At the r²SCAN+rVV10 level, Sn2GeSi [P-4m2] shows a lowest zone-center optical phonon frequency (negative if imaginary) of 60.78 cm⁻¹.

According to PET-OMAD-S (machine-learned potential), orthorhombic NbTa$_{3}$Si$_{4}$ [Pmm2, #25] has a lowest zone-center optical phonon frequency (negative if imaginary) of 51.64 cm⁻¹.

At the PET-OMAD-S (machine-learned potential) level, tetragonal Li$_{2}$Ga$_{5}$ [P4/mbm, #127] shows a lowest zone-center optical phonon frequency (negative if imaginary) of 44.27 cm⁻¹.

According to PET-OMat-S (machine-learned potential), trigonal MgSiSb$_{2}$ [P3m1, #156] has a lowest zone-center optical phonon frequency (negative if imaginary) of 34.63 cm⁻¹.

According to MACE-MPA-0 (machine-learned potential), Al2PSb [R3m] (at 1 GPa) has a lowest zone-center optical phonon frequency (negative if imaginary) of 75.58 cm⁻¹.

At the r2SCAN level, LiFeP [P4/nmm] (-3% uniaxial strain along [001]) shows a lowest zone-center optical phonon frequency (negative if imaginary) of 251.1 cm⁻¹.

According to GFN1-xTB (tight binding), monoclinic Al$_{4}$SbPAs$_{2}$ [Pm, #6] (-1% isotropic strain within the (001) plane) has a lowest zone-center optical phonon frequency (negative if imaginary) of -41.58 cm⁻¹.

According to PBEsol, In2AlAsSb2 [P3m1] (at 4 GPa) has a lowest zone-center optical phonon frequency (negative if imaginary) of 21.46 cm⁻¹.

At the PET-OMat-S (machine-learned potential) level, hexagonal BaYSiH [P-6m2, #187] shows a lowest zone-center optical phonon frequency (negative if imaginary) of 101.6 cm⁻¹.

According to PBE, cubic Ba$_{2}$BiTaO$_{6}$ [Fm-3m, #225] ([001] axis strained uniaxially by +0.75%) has a lowest zone-center optical phonon frequency (negative if imaginary) of -136.7 cm⁻¹.

At the PBEsol level, trigonal Cd$_{2}$SeTe [P3m1, #156] (+1.6% isotropic strain within the (0001) plane) shows a lowest zone-center optical phonon frequency (negative if imaginary) of 29.87 cm⁻¹.

According to MACE-MPA-0 (machine-learned potential), monoclinic SnSiO$_{4}$ [P2, #3] has a lowest zone-center optical phonon frequency (negative if imaginary) of 59.05 cm⁻¹.

At the PET-OMAD-S (machine-learned potential) level, CaGa2P2 [P63/mmc] (at 3 GPa) shows a lowest zone-center optical phonon frequency (negative if imaginary) of 55.79 cm⁻¹.

According to SevenNet-l3i5 (machine-learned potential), tetragonal SnGeC$_{14}$ [P-4m2, #115] has a lowest zone-center optical phonon frequency (negative if imaginary) of 160.3 cm⁻¹.

At the PBEsol level, willemite-II Si3N4 [I-43d] (at 2 GPa) shows a lowest zone-center optical phonon frequency (negative if imaginary) of 272.1 cm⁻¹ and a mean electronic dielectric constant ε$_{∞}$ of 4.722. Experiment gives Si3N4 (P63/m) at ambient pressure an electronic permittivity of 4.

At the Tersoff (force field) level, monoclinic SiGe [P2$_{1}$/m, #11] (+2% isotropic strain within the (001) plane) shows a lowest zone-center optical phonon frequency (negative if imaginary) of 124.0 cm⁻¹.

According to PBE, AlB2-type TiB2 [P6/mmm] (+3.38% shear strain between [0001] and [1-100]) has a lowest zone-center optical phonon frequency (negative if imaginary) of 478.5 cm⁻¹.

According to PBEsol, rhombohedral YInN$_{2}$ [R-3m, #166] has a lowest zone-center optical phonon frequency (negative if imaginary) of 108.5 cm⁻¹, a mean electronic dielectric constant ε$_{∞}$ of 8.817 and an orientationally averaged refractive index in the long-wavelength limit of 2.969.

According to PBEsol, trigonal W$_{2}$Mo [P-3m1, #164] (-1.5% isotropic strain within the (0001) plane) has a lowest zone-center optical phonon frequency (negative if imaginary) of 167.2 cm⁻¹.

At the r2SCAN level, AgIn [C2/m] shows a lowest zone-center optical phonon frequency (negative if imaginary) of 56.86 cm⁻¹.

According to LDA, In2PI [P-6m2] has a lowest zone-center optical phonon frequency (negative if imaginary) of -26.49 cm⁻¹.

At the MACE-MPA-0 (machine-learned potential) level, tetragonal Pb$_{2}$InTaO$_{6}$ (lead indium tantalate) [P4/mmm, #123] shows a lowest zone-center optical phonon frequency (negative if imaginary) of -169.4 cm⁻¹.

According to PBEsol, HTaO3 [R-3] has a lowest zone-center optical phonon frequency (negative if imaginary) of -1423 cm⁻¹.

According to PBEsol, tetragonal Sr$_{2}$HfZrO$_{6}$ [P4/m, #83] has a lowest zone-center optical phonon frequency (negative if imaginary) of 35.73 cm⁻¹, a mean electronic dielectric constant ε$_{∞}$ of 4.563, an orientationally averaged refractive index in the long-wavelength limit of 2.136 and a birefringence (n$_{e}$ − n$_{o}$) of 0.018.

According to PBEsol, orthorhombic LiTaO$_{3}$ (lithium tantalate) [Cmcm, #63] (-2% isotropic strain within the (100) plane) has a lowest zone-center optical phonon frequency (negative if imaginary) of 60.75 cm⁻¹.

At the PBE level, tetragonal In$_{2}$AlSbAs$_{2}$ [I-4m2, #119] ((001)-plane biaxial strain: -3%, cell clamped out of plane) shows a lowest zone-center optical phonon frequency (negative if imaginary) of 32.99 cm⁻¹.

According to PET-MAD-S 1.6 (machine-learned potential), cubic diamond (carbon) ((001)-plane biaxial strain: +3.6%, cell clamped out of plane) has a lowest zone-center optical phonon frequency (negative if imaginary) of 1182 cm⁻¹.

According to LDA, SnGeO2 [P4/nmm] (-1.5% biaxial strain in the (001) plane) has a lowest zone-center optical phonon frequency (negative if imaginary) of 55.16 cm⁻¹.

At the SevenNet-l3i5 (machine-learned potential) level, monoclinic ZrW$_{2}$HfSi$_{4}$ [Pm, #6] (remark: doubtful: it relaxed to a cell whose proportions differ from the given one's by over 8%) shows a lowest zone-center optical phonon frequency (negative if imaginary) of 94.41 cm⁻¹.

At the PBE level, trigonal LiAu$_{2}$ [P-3m1, #164] shows a lowest zone-center optical phonon frequency (negative if imaginary) of 34.97 cm⁻¹.

According to EAM (force field), tetragonal Fe$_{6}$PtNi [P4/mmm, #123] (remark: doubtful: it relaxed to a cell whose proportions differ from the given one's by over 8%) has a lowest zone-center optical phonon frequency (negative if imaginary) of 99.94 cm⁻¹.

At the PBE level, a nanosheet of GeSSe shows a lowest zone-center optical phonon frequency (negative if imaginary) of 126.2 cm⁻¹.